DFT results

antifluorite K₂Te (under 4 GPa) was studied in DFT (LDA), where its V/N equals 35.2 Å³/atom. In the lab, K2Te (Fm-3m) at ambient pressure shows a volume of 45.15 Å³/atom (diffraction).

In₂Ga₃AlP₆ (space group No. 156) was studied in DFT-PBEsol, where its C13 equals 38.39 GPa, its C33 equals 168.7 GPa, its C44 equals 33.70 GPa, its Hill-averaged Poisson ratio equals 0.271, its empirically estimated Vickers hardness equals 6.309 GPa and its longitudinal sound velocity vl (polycrystalline) equals 5.678 km/s.

Within LAK, Heusler TiCo2Sn (space group Fm-3m) (at 4.5 GPa) (remark: doubtful) is found to have a density of electronic states g(E) within roughly 0.2 eV on either side of the Fermi level of 0.185 states/eV per atom.

Within DFT (LDA), C (space group No. 166) (+2% biaxial strain in (0001), no Poisson relaxation) (remark: without LO-TO splitting) is found to have a highest Γ-point phonon frequency of 1494 cm-1. Measurements on unstrained C (diamond, Fd-3m) find a highest zone-centre phonon of 1332 cm⁻¹ (single crystal, Raman).

RuPtCu₂Al₈ (space group No. 5) (under biaxial strain of +0.5% in the (001) plane) was studied in SevenNet-l3i5 (machine-learned potential), where its V/N equals 15.5 Å³/atom.

Within r2SCAN+rVV10, SnGeO4 (space group P321) (at 2 GPa) is found to have a computed Eg (direct) of 2.778 eV.

Within WC, Ti₂VCu₃ (space group No. 156) (under 8 GPa) is found to have a density of electronic states g(E) within roughly 0.2 eV on either side of the Fermi level of 0.811 states/eV per atom.

Within PET-OMat-S (machine-learned potential), W₂CrO₉ (space group No. 65) is found to have a min. optical phonon freq. at Γ (imag. as negative) of -355.7 cm-1.

monoclinic HfO2 (space group P21/c) was studied in DFT-PBE, where its electron effective mass equals 1.29 m0.

Within revPBE, CoNiCu (space group No. 107) is found to have a density of electronic states g(E) within roughly 0.2 eV on either side of the Fermi level of 0.847 states/eV per atom, an average Fermi velocity of 3.282 10⁵ m/s, a spin polarization P close to the Fermi level of -64.24 % and a maximum spin magnetic moment on a single atom of 1.690 μ_B.

Ga₇N₂P₃As₂ (space group No. 44) was studied in DFT-PBEsol, where its heat of formation equals -0.24 eV per atom.

Bi₇AsSe₄ (space group No. 156) was studied in r2SCAN+rVV10, where its density of electronic states g(E) within roughly 0.4 eV on either side of the Fermi level equals 0.366 states/eV per atom.

Within DFT-PBE, CaPdCoAs₂ (space group No. 119) is found to have a heat of formation of -0.59 eV per atom.

Si3C (space group P-4m2) (+1.2% biaxial strain in the (001) plane) was studied in DFT (r2SCAN), where its ε⊥ (normal to the (001) plane) equals -0.771 %.

B2AlSb3 (space group Imm2) was studied in DFT-PBE, where its computed band gap equals 0.26 eV.

Cu₄MnFe₃O₈ (space group No. 166) was studied in PBE+U, where its lattice constant a equals 3.089 Å and its cell length c equals 69.05 Å.